Simulation summary

DFT (r2SCAN) run on ordered Ba0.5Sr0.5MnO3 in No. 187, spins ferromagnetic finished: volume = 13 Å³/atom
r²SCAN+D3(BJ) run on ordered In0.5Ga0.25Al0.25Sb in No. 25 finished: transverse speed of sound in a polycrystal = 2.254 km/s, elastic Debye temperature = 236.4 K
MACE-MPA-0 (machine-learned potential) run on ordered BiGa0.5In0.5S3 in No. 187 finished: lowest optical phonon at the zone centre (negative if imaginary) = -84.56 cm⁻¹
DFT-PBEsol run on intermetallic Fe9Co5Ni2 in No. 123 finished: lattice constant a = 5.590 Å, lattice constant c = 5.641 Å, density = 8.617 g/cm³, mean distance to the nearest neighbour = 2.423 Å, shortest distance from Fe to its first shell of neighbours = 2.418 Å, longest distance from Fe to its first shell of neighbours = 2.437 Å
DFT (r2SCAN) run on ordered Hf0.5Zr0.5O2 in No. 166 finished: density = 8.541 g/cm³, mean distance to the nearest neighbour = 2.183 Å, lattice constant a = 3.580 Å, lattice constant c = 17.54 Å, mean distance from the Zr site to its 8 nearest neighbours = 2.200 Å
PET-OMat-S (machine-learned potential) run on 3C-silicon carbide in No. 216, +2% biaxial strain in the (001) plane (remark: without LO-TO splitting) finished: top optical phonon = 754 cm-1; vs expt.: unstrained SiC (3C (zinc blende), F-43m): highest zone-centre phonon 797.5 cm⁻¹ (292 K, FTIR reflectance)
PET-OMat-S (machine-learned potential) run on yttrium rhenium boride (Y3ReB7) in No. 63, -0.8% biaxial strain in the (001) plane finished: volume = 12 Å³/atom; vs expt.: unstrained Y3ReB7 (Cmcm): volume 11.98 Å³/atom (diffraction)
DFT (r2SCAN) run on barium titanium lead oxide (Ba2TiPbO6) in No. 123 finished: volume = 14 Å³/atom